- Mo2SeTe3 (No. 187), Sb dopant on a Se site, 1 of 6 replaced: PET-OMat-S (machine-learned potential) (remark: doubtful: it includes the strain energy of another functional's geometry) substitutional energy 1.72 eV
- chalcopyrite AgGaSe2 (I-42d), (110) surface, 8.4 Å film: PBEsol theoretical minimum vertical band gap 1.428 eV [measured: bulk AgGaSe2 (I-42d): band gap = 1.79 eV]
- Pb6Te2SeS3 (No. 12): PBEsol cell volume per atom 28.6 Å3/atom
- Pb2SSe (No. 166), Bi dopant on a Pb site, 1 of 14 replaced: PBEsol lattice constant a 4.246 angstrom, c-axis length 20.84 angstrom, mean distance between the dopant and its 6 nearest neighbours 2.903 angstrom, relative change in mean atomic volume -0.395 %